[LDA] anti-CdI2-type OTi₂(112̄0) surface, film 7.4 angstroms in thickness: work function = 3.42 eV
[PBEsol] GeSiW(110) surface (space group I4mm, #107), film 9.2 angstroms in thickness: work function = 4.44 eV
[PBEsol] CdI2-type NiTe₂(101̄0) surface, film 6.6 angstroms in thickness: work function = 4.96 eV; vs experiment: NiTe2 (P-3m1): work function = 4.5 eV (single crystal, (0001) face, 300 K, low-energy cutoff in two-photon photoemission)
[r2SCAN] WTiO4 (space group Pmma), (100) surface, 3.9 Å film: work function = 4.42 eV
[AM05] FeTi, (110) film, around 12 angstroms thick, outermost iron swapped out for zinc: work function = 4.31 eV
[PBE] GaRu₃(0001) surface (space group P6₃/mmc, #194), film 8.7 angstroms in thickness: work function = 4.68 eV
[PBE] GaInN₂(101̄0) surface (space group R3̄m, #166), film 3.7 angstroms in thickness: work function = 5.24 eV
[PBEsol] Mo₄Ta(0001) surface (space group R3̄m, #166), film 4.6 angstroms in thickness: work function = 3.89 eV
[WC] AsCoLi(100) surface (space group P4/nmm, #129), film 9.4 angstroms in thickness: work function = 4.24 eV
[PBEsol] TiGe2, (010) film, about 11 Å thick, with Si for the outermost Ge: work function = 4.65 eV
[revPBE+D3(BJ)] hexagonal diamond Sn(0001) surface, d_slab = 15.2 Å, hydrogen termination: work function = 4.21 eV
[PBE+U] O₂V, (100) film, around 9 angstroms thick, outermost oxygen swapped out for sulfur: work function = 6.12 eV